First-principles data

Task: estimate the r2SCAN meta-GGA result for cesium silver scandium chloride (Cs2AgScCl6) (Fm-3m, No. 225).
Answer: volume 28.7 Å³/atom

Task: estimate the r2SCAN meta-GGA result for CoCu3Al6 intermetallic (P3m1, No. 156).
Answer: volume 14.2 Å³/atom

Q: What does r2SCAN meta-GGA give for DyNiAl intermetallic (P-62m, No. 189)?
A: The volume is 17.8 Å³/atom.

Q: What does HSE06 hybrid DFT give for lithium barium tin telluride (Li2BaSnTe4) (I-42m, No. 121)?
A: The volume is 33.7 Å³/atom.

Task: estimate the r2SCAN meta-GGA result for Y3IrO7 (Cmcm).
Answer: volume 12.9 Å³/atom

Q: What does r2SCAN+U give for SrV13O18 (P1)?
A: The volume is 10.7 Å³/atom.

Task: estimate the HSE06+D3 result for orthorhombic PdSe2 (Pbca).
Answer: volume 20.9 Å³/atom
When it is measured, the volume is 21.20 Å³/atom (diffraction).

Q: What does HSE06 hybrid DFT give for CaHf(BO3)2 (R-3, No. 148)?
A: The volume is 11.3 Å³/atom.

Q: What does r2SCAN meta-GGA give for A15 V3Pt (Pm-3n, No. 223)?
A: The volume is 13.8 Å³/atom.
In experiments on it, the volume is 13.89 Å³/atom (diffraction).

Task: estimate the DFT-LDA result for LaSbTe (P4/nmm, No. 129).
Answer: volume 29.3 Å³/atom

Task: estimate the HSE06+D3 result for RhTe6Cl3 (R-3c, No. 167).
Answer: volume 27.2 Å³/atom

Q: What does r2SCANh give for SrSc2(SeO3)4 (P-1)?
A: The volume is 15.1 Å³/atom.

Q: What does r2SCAN meta-GGA give for SmIn2Bi intermetallic (P4/mmm, No. 123)?
A: The volume is 27.2 Å³/atom.

Task: estimate the DFT (PBEsol) result for calcium yttrium oxide (CaY2O2) (I4/mmm, No. 139).
Answer: volume 25.4 Å³/atom

Q: What does r2SCAN meta-GGA give for MgCdSn2As4 (I-4)?
A: The volume is 28.0 Å³/atom.

Q: What does r2SCAN meta-GGA give for LiAuO2 (I4122)?
A: The volume is 11.8 Å³/atom.